Cd1 Hg1 Te3 Zn1 [Cc] was studied in Stillinger-Weber (force field), where its mean atomic volume equals 31.9 Å³/atom.
zincblende AlP [F-43m] (+0.5% biaxial strain in the (110) plane) was studied in LDA, where its mean atomic volume equals 20.2 Å³/atom.
Within WC, rock-salt KCl [Fm-3m] is found to have a mean atomic volume of 30.3 Å³/atom. Experimentally, it has a volume of 30.94 Å³/atom (diffraction).
Within PBE, MoAlN2 [P3m1] is found to have a mean atomic volume of 11.3 Å³/atom.
Within PBE, Cd2SSe [P-4m2] (-2% uniaxial strain along [100]) is found to have a mean atomic volume of 27.7 Å³/atom.
Within RPBE, ZnGeN2 [P3m1] is found to have a mean atomic volume of 12.2 Å³/atom. As measured, ZnGeN2 (Pna21) has a volume of 11.40 Å³/atom (diffraction).
Al6 Mo1 Ti1 [P4/mmm] (-2.4% biaxial strain in the (001) plane) was studied in LDA, where its mean atomic volume equals 14.2 Å³/atom.
ordered In0.5Ga0.5Te [I4/mcm] was studied in PBE, where its mean atomic volume equals 30.9 Å³/atom.
Al1 Au1 Cl6 Cs2 [Pmn21] (at 4 GPa) was studied in SevenNet-l3i5+D3(BJ) (machine-learned potential), where its mean atomic volume equals 24.6 Å³/atom.
Ir1 Mn1 [C2/m] (+1.5% biaxial strain in the (001) plane) was studied in PET-OMat-S (machine-learned potential), where its mean atomic volume equals 13.8 Å³/atom. Measurements on unstrained Ir1 Mn1 (P4/mmm) find a volume of 13.53 Å³/atom (diffraction).
Mg2SnPF3 [P4/mmm] was studied in SevenNet-l3i5 (machine-learned potential), where its mean atomic volume equals 17.9 Å³/atom.
Cu3Au-type TiPt3 (+1.2% biaxial strain in the (001) plane) was studied in MEAM (force field), where its mean atomic volume equals 15.5 Å³/atom. In the lab, unstrained TiPt3 (Pm-3m) shows a volume of 14.80 Å³/atom (diffraction).
Within MEAM (force field), rocksalt TiN (-3% uniaxial strain along [001]) is found to have a mean atomic volume of 9.3 Å³/atom. Measurements on unstrained TiN (Fm-3m) find a volume of 9.49 Å³/atom (diffraction).
Sn4C3Ge [P3m1] was studied in rev-vdW-DF2, where its mean atomic volume equals 19.0 Å³/atom.
W3MoSe4Te4 [P3m1] was studied in rev-vdW-DF2, where its mean atomic volume equals 22.9 Å³/atom.
Within PBEsol, Na2PtH4 [I4/mmm] is found to have a mean atomic volume of 12.8 Å³/atom. When it is measured, the volume is 13.49 Å³/atom (diffraction).